cubic ScAg₃C in No. 221; MACE-MPA-0 (machine-learned potential); average volume per atom: 17.0 Å³/atom
α-MoO₃ in No. 62; rev-vdW-DF2; average volume per atom: 12.8 Å³/atom [lab value: volume = 12.69 Å³/atom (diffraction)]
trigonal SrAs₂O₆ in No. 162, at 8 GPa; GGA-PBE; average volume per atom: 12.2 Å³/atom
YSmCuO4 in I4mm; MACE-MPA-0 (machine-learned potential); average volume per atom: 13.1 Å³/atom
hexagonal Mg₄AsCl₅ in No. 189; GGA-PBEsol; average volume per atom: 24.9 Å³/atom
TiAl in I41/amd; SevenNet-l3i5 (machine-learned potential); average volume per atom: 16.7 Å³/atom
BaNiSnTe4 in I-4; GGA-PBE; average volume per atom: 32.0 Å³/atom
SnSi4C5 in P3m1, -0.8% biaxial strain in the (0001) plane; GGA-PBEsol; average volume per atom: 11.2 Å³/atom
B-Nb₂O₅, +2% uniaxial strain along [010]; GGA-PBE; average volume per atom: 12.6 Å³/atom [lab value: unstrained Nb2O5 (C2/c): volume = 11.91 Å³/atom (diffraction)]
Co4Hf4Ge7 in I4/mmm, +0.5% biaxial strain in the (001) plane; GGA-PBE; average volume per atom: 15.2 Å³/atom
monoclinic Sn₂Ge₂SSe₃ in No. 6, at 2 GPa; optB88-vdW; average volume per atom: 25.1 Å³/atom
SnSi2O6 in C222, at 4 GPa; SevenNet-0+D3(BJ) (machine-learned potential); average volume per atom: 15.5 Å³/atom
Cd2SeTe in R3m; PBE+D4; average volume per atom: 31.5 Å³/atom
monoclinic ScInAlN₃ in No. 8; GGA-PBEsol; average volume per atom: 10.8 Å³/atom
alpha-quartz SiO₂, -1% biaxial strain in the (0001) plane; GGA-PBEsol; average volume per atom: 12.6 Å³/atom [lab value: unstrained SiO2 (P3121): volume = 12.58 Å³/atom (diffraction)]
hexagonal Co₂PSb in No. 187; PET-OMat-S (machine-learned potential); average volume per atom: 14.5 Å³/atom
trigonal LaTiO₃ in No. 164, at 2.5 GPa; GGA-PBE; average volume per atom: 13.1 Å³/atom [lab value: LaTiO3 (Pm-3m) at ambient pressure: volume = 12.05 Å³/atom (diffraction)]
PbFCl-type ZrOS, -3% uniaxial strain along [110]; PET-OMAD-S (machine-learned potential); average volume per atom: 13.2 Å³/atom [lab value: unstrained ZrOS (P213): volume = 15.40 Å³/atom (diffraction)]
RbNaH2O2 in Pm; GGA-PBE; average volume per atom: 17.3 Å³/atom
orthorhombic Cd₄Se₂STe in No. 25, -1.5% uniaxial strain along [100]; GGA-PBE; average volume per atom: 30.1 Å³/atom
zinc-blende AgBr; MS2; average volume per atom: 30.4 Å³/atom [lab value: AgBr (Fm-3m): volume = 24.07 Å³/atom (diffraction)]
tetragonal Ba₃ZrSn₂O₉ in No. 123, +0.5% uniaxial strain along [001]; GGA-PBEsol; average volume per atom: 14.4 Å³/atom
γ-La; GGA-PBEsol; average volume per atom: 35.0 Å³/atom [lab value: La (Fm-3m): volume = 37.30 Å³/atom (diffraction)]
trigonal HfTe₂ in No. 164; optB88-vdW; average volume per atom: 30.9 Å³/atom